First-principles data

According to mBJ, antifluorite Na2Se has a computed band gap of 4.33 eV.

According to HSE06@PBE, rhombohedral LaAlO3 (R-3c) has a computed smallest direct gap of 5.991 eV. In the lab, LaAlO3 (R-3c) shows a band gap of 5.6 eV (perovskite).

According to GGA-PBE, rock-salt NaBr has a volume of 27.5 Å³/atom. Experiment gives it a volume of 26.64 Å³/atom (diffraction).

According to GGA-PBEsol, AlB2-type ScB2 (No. 191) (+1.5% shear strain between [11-20] and [0001]) has a mean distance to the nearest neighbour of 2.034 Å, a shortest distance from B to its first shell of neighbours of 1.805 Å and a longest distance from B to its first shell of neighbours of 1.805 Å.

At the GGA-PBEsol level, CaAl2Si2 (No. 164) shows a volume of 20.6 Å³/atom. Experiment gives it a volume of 21.11 Å³/atom (diffraction).

According to HSE06@PBE, cristobalite-type BPO4 (+3% biaxial strain in the (100) plane, other dimensions held) has a computed smallest direct gap of 9.156 eV.

According to HSE06@PBE, Ga2AlP2N (No. 8) has a computed band gap of 1.17 eV.

According to GGA-PBE, rock-salt ScN (at 6 GPa) has a density of states within about 0.2 eV of the Fermi level of 0.024 states/eV per atom.

At the GGA-PBEsol level, yuanjiangite (AuSn) (+1.6% biaxial strain in the (11-20) plane) shows an electron-phonon coupling constant λ of 0.493 and an electrons' mean free path at 300 K of 10.36 nm.

At the GGA-PBEsol level, rutile MgF2 shows a mean electron mass of 0.52 m_e.

According to TPSS, HfAu2Al (No. 225) (remark: doubtful) has a mean Fermi velocity of 7.996 10⁵ m/s.

According to HSE, brucite MgH2O2 (-1% uniaxial strain along [11-20]) has a computed smallest direct gap of 6.419 eV.

At the GW (G0W0 from PBEsol) level, half-Heusler LiZnN (+3% biaxial strain in the (111) plane) (remark: doubtful: a single step from semilocal orbitals may not be sound here) shows a computed smallest direct gap of 1.093 eV. Measurements on unstrained LiZnN (F-43m) find a band gap of 1.98 eV (photoacoustic spectroscopy).

At the GGA-PBEsol level, NbTiCN (No. 156) shows an elastic Debye temperature of 642.8 K.

At the GGA-PBEsol level, LuPdGe (P63mc) shows a density of states within about 0.2 eV of the Fermi level of 0.527 states/eV per atom, a Drude plasma energy (mean over directions) of 4.715 eV, a Drude plasma energy (in the basal plane) of 4.376 eV, a Drude plasma energy (along c) of 5.330 eV, a resistivity times mean free path, ρλ (mean over directions) of 11.45 10⁻¹⁶ Ω m² and a resistivity times mean free path, ρλ (in the basal plane) of 15.65 10⁻¹⁶ Ω m².

According to GGA-PBEsol, AlBAs2 (R3m) (at 10 GPa) has a lattice constant a of 3.545 Å, a lattice constant c of 18.24 Å, a density of 4.708 g/cm³, a mean distance to the nearest neighbour of 2.122 Å, a shortest distance from B to its first shell of neighbours of 2.025 Å and a longest distance from B to its first shell of neighbours of 2.136 Å.